LaIrCu4 in Cmmm, orthorhombic / DFT (r2SCAN) / atomic volume 16 Å^3/atom
La4RhSb in C2/c, monoclinic / DFT (r2SCAN) / atomic volume 31 Å^3/atom
BaPb2Br6 in P-31m, trigonal / r2SCAN+rVV10 / atomic volume 39 Å^3/atom
Li3CmSb2 in P-3m1, trigonal / DFT (r2SCAN) / atomic volume 22 Å^3/atom
C6H3Br3N2 in Pca21, orthorhombic / r2SCAN+rVV10 / atomic volume 15 Å^3/atom [measured: volume = 15.49 Å³/atom (173 K, diffraction)]
CaCePt2As2 in P-3m1, trigonal / DFT (r2SCAN) / atomic volume 22 Å^3/atom
KNa2NpO4 in Fmmm, orthorhombic / DFT (r2SCAN) / atomic volume 14 Å^3/atom
Ca8AsP3I4 in R-3m, rhombohedral / r2SCAN+rVV10 / atomic volume 30 Å^3/atom
Ga3ZrCl7 in Cm, monoclinic / r2SCAN+rVV10 / atomic volume 27 Å^3/atom
RuRh3Al4 in Pmmm, orthorhombic / DFT (r2SCAN) / atomic volume 13 Å^3/atom
Ti2PdPt in P4/mmm / DFT (r2SCAN) / atomic volume 15 Å^3/atom
CsMgH3 in Pmmn / DFT (r2SCAN) / atomic volume 17 Å^3/atom
Na2CeBiS4 in P2/m, monoclinic / DFT (r2SCAN) / atomic volume 24 Å^3/atom
Cs3RbCl4 in Cmmm, orthorhombic / r2SCAN+rVV10 / atomic volume 40 Å^3/atom
Cu6CoF12 in P-1 / r2SCAN+U / atomic volume 12 Å^3/atom
Sc13Os3Br16 in Pnnm, orthorhombic / r2SCAN+rVV10 / atomic volume 28 Å^3/atom
Cr7TiO12 in P1, triclinic / r2SCAN+U / atomic volume 10 Å^3/atom
PdAu2Ga8 in C2/m, monoclinic / DFT (r2SCAN) / atomic volume 18 Å^3/atom
SrMg2ReN4 in Pmn21, orthorhombic / DFT (r2SCAN) / atomic volume 15 Å^3/atom
EuSnBr4 in R-3m, rhombohedral / r2SCAN+rVV10 / atomic volume 35 Å^3/atom
FeW2Cl10 in C2/c / r2SCAN+U+rVV10 / atomic volume 24 Å^3/atom
HgIn2ICl in C2/m, monoclinic / r2SCAN+rVV10 / atomic volume 32 Å^3/atom
C12H13FO4 in P21 / r2SCAN+rVV10 / atomic volume 9 Å^3/atom
Li2RuCdH6 in Cm / DFT (r2SCAN) / atomic volume 13 Å^3/atom